Calculated properties

| formula | space group | case | theory | remark | result | expt. |
|---|---|---|---|---|---|---|
| FeCo₅ | Cmmm, #65 | - | GGA-PBEsol | - | density 9.219 g cm⁻³; mean NN distance 2.429 Å; cell parameter a 3.467 Å; b 10.51 Å; unit cell dimension c 3.466 Å; mean distance d_avg of the 12 nearest atoms from the Co site 2.457 Å | - |
| molybdenum triselenide | Cmcm, #63 | - | DFT-LDA | - | formation enthalpy -0.02 eV atom⁻¹ | - |
| Zr₃Sn | Cmcm, #63 | - | GGA-PBEsol | - | N(E) within ~0.2 eV of EF 0.766 states/eV per atom | - |
| C₄H₁₀N₂O₄ | P2₁2₁2₁, #19 | -1.5% biaxial strain in the (001) plane, other dimensions held | MACE-MPA-0+D3(BJ) (machine-learned potential) | - | energy relative to the unstrained structure 0.894 meV per atom; mean in-plane stress (negative in compression) -1.218 GPa | - |
| Cd₅S₃Te₂ | Imm2, #44 | +1.5% biaxial strain in the (010) plane | PET-OMat-S (machine-learned potential) | - | energy relative to the unstrained structure 3.168 meV per atom; mean in-plane stress (negative in compression) 1.104 GPa | - |
| MgCu5 | P-62m | - | GGA-PBEsol | - | formation enthalpy -0.02 eV atom⁻¹ | - |
| HfZr₅N₆ | P6̄2m, #189 | on the lattice of HfZr5O6 | HISS+SOC | - | calculated bandgap 0.00 eV | - |
| LuGa₂ | P6/mmm, #191 | - | HSE | - | cell volume per atom 19.1 Å3/atom | - |
| Pt3S3Se2Te | P3m1 | - | HSE06+D3(BJ) | - | calculated bandgap 0.00 eV | - |
| Ga₂AlNAs₂ | P3m1, #156 | - | HSE | - | N(E) within ~0.4 eV of EF 0.054 states/eV per atom | - |
| Eu2BiSb2 | Immm | - | r²SCAN | - | magnetic moment per atom 2.73 Bohr magnetons per atom | - |
| Sr₂MgH₆ | P3̄m1, #164 | +2% uniaxial strain along [11-20], other dimensions held | GGA-PBEsol | - | calculated bandgap 2.40 eV | - |
| FeAl₅Cd | Ama2, #40 | - | r²SCAN | - | cell volume per atom 15.6 Å3/atom | - |
| CaAuAs | I4₁md, #109 | - | mBEEF | - | cell volume per atom 23.0 Å3/atom | - |
| Sc₂ZrNiCu₂Ga₃ | Ima2, #46 | - | HISS | - | N(E) within ~0.4 eV of EF 0.305 states/eV per atom | - |
| AlInS₂ | R3̄m, #166 | - | r²SCAN | - | single-crystal elastic constant C33 121.2 GPa; single-crystal elastic constant C44 12.80 GPa; νH 0.326; aggregate compressional wave velocity VP 4.772 km/s; polycrystalline transverse sound velocity 2.426 km/s; Debye temperature from elastic constants 296.3 K | - |
| BaCuPb2 | Cmcm | - | r²SCAN | - | Debye temperature from elastic constants 172.2 K | - |
| Cd2Hg2SeTe3 | P3m1 | - | MACE-MPA-0 (machine-learned potential) | - | cell volume per atom 35.4 Å3/atom | - |
| HfVSe2Te2 | Cm | - | rVV10 | - | bulk elastic modulus 34 GPa | - |
| Zn5SeTe4 | I-4 | - | PET-MAD-S 1.6 (machine-learned potential) | without LO-TO splitting | maximum zone-center phonon frequency (no LO-TO splitting) 202 cm^-1 | - |
| CdLa₂MnO₆ | R3, #146 | R3 order with 57% unlike pairs | MACE-MPA-0 (machine-learned potential) | - | polycrystalline transverse sound velocity 2.435 km/s; Debye temperature from elastic constants 339.9 K | - |
| NiWO4 | P2/c | - | r²SCAN | not the ground state | magnetic moment per atom 0.33 Bohr magnetons per atom | - |
| BaAsO₃ | Fm3̄m, #225 | - | SCAN+rVV10 | doubtful: it includes the strain energy of another functional's geometry | formation enthalpy -2.17 eV atom⁻¹ | - |
| NiGaF6 | R-3 | spins alternating (10-10) planes | HSE | - | maximum atom-resolved spin moment 0.894 Bohr magnetons | - |
| Cd₂HgZnS₄ | Pm, #6 | +1.5% biaxial strain in the (001) plane | GGA-PBEsol | - | cell volume per atom 23.8 Å3/atom | - |
| strontium nitride hydride | Fd3̄m, #227 | - | HSE | - | calculated bandgap 2.54 eV | - |
| orthorhombic nickel monosilicide | Pnma, #62 | - | OFR2 | - | calculated bandgap 0.00 eV | band gap = 0 eV (a metal, no gap) |
| cyclododecasulfur (sulfur) | - | - | r2SCAN+D3(BJ) | - | cell volume per atom 25.5 Å3/atom | volume = 26.05 Å³/atom (diffraction) |
| LaPt₄Ag | F4̄3m, #216 | - | PET-OMat-S (machine-learned potential) | - | softest optical mode frequency at q = 0 (negative if unstable) 56.84 cm^-1 | - |
| La₄SiGeBr₄ | P2/m, #10 | +2.4% shear strain between [100] and [010] | B1WC | - | calculated bandgap 0.91 eV | - |
| KO3Br | P21/m | - | HSE06@PBE | - | calculated lowest direct bandgap 5.742 eV | - |
| C₁₄H₁₈Au₂Cl₄N₂ | C2/m, #12 | +0.75% biaxial strain in the (001) plane | DD-RSH-CAM | - | calculated lowest direct bandgap 4.155 eV | - |